First-principles data

Task: estimate the PBE+D3(BJ) result for VNb$_{3}$S$_{4}$Se$_{4}$ (P-3m1) (biaxially strained by +2% in the (0001) plane).
Answer: magnetic moment per atom 0.07 μB per atom

Q: What does revPBE give for YScFe$_{4}$ (F-43m)?
A: The magnetic moment per atom is 0.90 μB per atom.

Task: estimate the DFT-PBE result for SbFeO3 (R3c) (+0.75% shear strain between [11-20] and [0001]).
Answer: magnetic moment per atom 0.00 μB per atom

Q: What does DFT-r2SCAN give for NbCrN2 (P3m1)?
A: The magnetic moment per atom is 0.37 μB per atom.

Task: estimate the r²SCAN0 result for NiZnTi$_{2}$O$_{6}$ (R3).
Answer: magnetic moment per atom 0.20 μB per atom

Q: What does DFT-PBE give for Cs2BiVO4 (C2)?
A: The magnetic moment per atom is 0.25 μB per atom.

Task: estimate the PW91 result for a free-standing 2D crystal of VHfS$_{2}$Se$_{2}$ (uniaxially strained by +2% along a shortest lattice vector, transverse dimensions unchanged).
Answer: magnetic moment per atom 0.18 μB per atom

Task: estimate the DFT-PBE result for V$_{3}$Zn$_{3}$B (Fd-3m).
Answer: magnetic moment per atom 0.00 μB per atom

Task: estimate the DFT-PBE result for La$_{3}$MnBi$_{5}$ (P6$_{3}$/mcm).
Answer: magnetic moment per atom 0.38 μB per atom

Q: What does DFT-PBEsol give for ErBi$_{2}$O$_{4}$Cl (P4/mmm)?
A: The magnetic moment per atom is 0.38 μB per atom.

Task: estimate the DFT-PBE result for Sr$_{3}$Co$_{11}$B$_{4}$ (P6/mmm).
Answer: magnetic moment per atom 0.50 μB per atom

Q: What does vdW-DF-cx give for RuCo$_{5}$Ni (Cm)?
A: The magnetic moment per atom is 1.15 μB per atom.

Q: What does DFT-PBEsol give for Co$_{4}$B$_{3}$ (C2/c) (uniaxial strain ∥ [100]: +1%)?
A: The magnetic moment per atom is 0.14 μB per atom.

Q: What does RPBE give for stannite Cu$_{2}$MnSnS$_{4}$?
A: The magnetic moment per atom is 0.61 μB per atom.
In the lab, Cu2MnSnS4 (I-42m) shows a saturation moment per atom of 0.5875 μB (in a saturating field, 1.4 K, vibrating-sample magnetometry).

Task: estimate the PBE+U result for ScFe$_{2}$Al$_{2}$O$_{7}$ (C2/c).
Answer: magnetic moment per atom 0.75 μB per atom

Q: What does DFT-PBE give for Co$_{3}$Cu$_{4}$Ga (P3m1)?
A: The magnetic moment per atom is 0.60 μB per atom.